* magnesium metasilicate (C2/m), biaxial ε∥ = +1%, (001) plane: DFT (PBEsol) volume 9.3 Å³ per atom [measured: unstrained MgSiO3 (Pbca): volume 10.42 Å³/atom (diffraction)]
* AuAlCr₄S₈ (F4̄3m), ferromagnetic (001) sheets with alternating magnetization: DFT (PBE) volume 18.2 Å³ per atom